compound & space group & lab value & method & result \\
\hline
NbBiO4 & Cmcm & - & r2SCAN+rVV10 & formation energy -2.3 eV/atom \\
BiAsS3 & P212121 & - & r2SCAN+rVV10 & calculated band gap 1.6 eV \\
SnHg2Cu2O5 & P-1 & - & r2SCAN+U+rVV10 & formation energy -0.9 eV/atom \\
Fe3Pt & P4/mbm & Fe3Pt (Pm-3m): volume 14.49 Å³/atom (diffraction) & r²SCAN & volume 13 Å³/atom \\